Within DFT-PBE, ZrWS2 (space group Pmm2) is found to have a lattice constant a of 3.299 Å, a lattice constant b of 3.377 Å, a lattice constant c of 5.745 Å, a density of 8.800 g/cm³, a mean distance to the nearest neighbour of 2.532 Å and a shortest distance from S to its first shell of neighbours of 2.498 Å.
Al5Co4Ni (space group P4/m) was studied in DFT-PBE, where its lattice constant a equals 6.418 Å, its lattice constant c equals 2.862 Å, its density equals 6.048 g/cm³, its mean distance to the nearest neighbour equals 2.478 Å, its shortest distance from Al to its first shell of neighbours equals 2.473 Å and its longest distance from Al to its first shell of neighbours equals 2.906 Å.
O5STi (space group Pnma) was studied in DFT-PBEsol, where its lattice constant a equals 11.11 Å, its lattice constant b equals 5.255 Å, its lattice constant c equals 6.588 Å, its density equals 2.762 g/cm³, its mean distance to the nearest neighbour equals 1.561 Å and its shortest distance from S to its first shell of neighbours equals 1.463 Å. In the lab, it shows a = 10.953, b = 5.152, c = 6.426 Å (298 K, diffraction, on the paper's own axes). In the lab, O5STi (phase not stated) shows a density of 2.96 g/cm³.
Within DFT-PBEsol, AlInMgO4 (space group R3m) (at a pressure of 3 GPa) is found to have a lattice constant a of 3.266 Å, a lattice constant c of 25.02 Å, a density of 4.958 g/cm³, a mean distance to the nearest neighbour of 1.933 Å, a shortest distance from Mg to its first shell of neighbours of 1.949 Å and a longest distance from Mg to its first shell of neighbours of 1.972 Å.
Within DFT-PBEsol, A-type La2O3 ((0001) in-plane biaxial strain of +2.25%) is found to have a lattice constant a of 3.992 Å, a lattice constant c of 5.858 Å, a density of 6.690 g/cm³, a mean distance to the nearest neighbour of 2.448 Å, a shortest distance from La to its first shell of neighbours of 2.381 Å and a longest distance from La to its first shell of neighbours of 2.712 Å. Experimentally, unstrained La2O3 (D5_2 type, P-3m1) has a = 3.94, c = 6.14 Å. Experimentally, unstrained La2O3 (P-3m1) has a density of 6.5 g/cm³.
Within rev-vdW-DF2, NbTe4W (space group P-6m2) (+2% uniaxial deformation along [1-100]) is found to have a lattice constant a of 3.651 Å, a lattice constant c of 13.82 Å, a density of 8.300 g/cm³, a mean distance to the nearest neighbour of 2.770 Å, a shortest distance from Te to its first shell of neighbours of 2.748 Å and a longest distance from Te to its first shell of neighbours of 2.807 Å.
Within r2SCAN+rVV10, GeSb2Te4 (space group I-4m2) is found to have a lattice constant a of 6.046 Å, a lattice constant c of 11.96 Å, a density of 6.281 g/cm³, a mean distance to the nearest neighbour of 2.988 Å and a shortest distance from Ge to another atom of 2.940 Å. Experiment gives GeSb2Te4 (stable, layered, R-3m) a density of 6.467 g/cm³ (calculated from lattice parameters).
Mg2O6SiSn (space group R3) (-1.5% uniaxial deformation along [0001]) was studied in DFT-PBEsol, where its lattice constant a equals 5.055 Å, its lattice constant c equals 13.42 Å, its density equals 4.887 g/cm³, its mean distance to the nearest neighbour equals 1.879 Å, its shortest distance from Sn to its first shell of neighbours equals 2.021 Å and its longest distance from Sn to its first shell of neighbours equals 2.128 Å.
AlGaPSb (space group R3m) ((10-10) in-plane biaxial strain of -1.5%) was studied in DFT-PBEsol, where its lattice constant a equals 4.103 Å, its lattice constant c equals 19.83 Å, its density equals 4.354 g/cm³, its mean distance to the nearest neighbour equals 2.418 Å, its shortest distance from P to its first shell of neighbours equals 2.343 Å and its longest distance from P to its first shell of neighbours equals 2.454 Å.
Within DFT-PBEsol, KNbO3 (space group Pm-3m) is found to have a lattice constant a of 3.986 Å, a density of 4.720 g/cm³, a mean distance to the nearest neighbour of 2.158 Å, a shortest distance from K to its first shell of neighbours of 2.819 Å and a longest distance from K to its first shell of neighbours of 2.819 Å. Experimentally, it has a = 4.007 Å (perovskite, single lattice constant given, cubic cell implied) and a density of 4.634 g/cm³ (cubic perovskite, calculated from crystal structure).
Within DFT-PBE, O2PbSnSr6 (space group I4/mmm) is found to have a lattice constant a of 7.326 Å, a lattice constant c of 10.38 Å, a density of 5.266 g/cm³ and a mean distance to the nearest neighbour of 2.806 Å.
Within PBE+D3(BJ), Mo3ReS8 (space group P-6m2) (at a pressure of 1.5 GPa) is found to have a lattice constant a of 3.131 Å, a lattice constant c of 23.62 Å, a density of 6.049 g/cm³, a mean distance to the nearest neighbour of 2.394 Å, a shortest distance from S to its first shell of neighbours of 2.393 Å and a longest distance from S to its first shell of neighbours of 2.395 Å.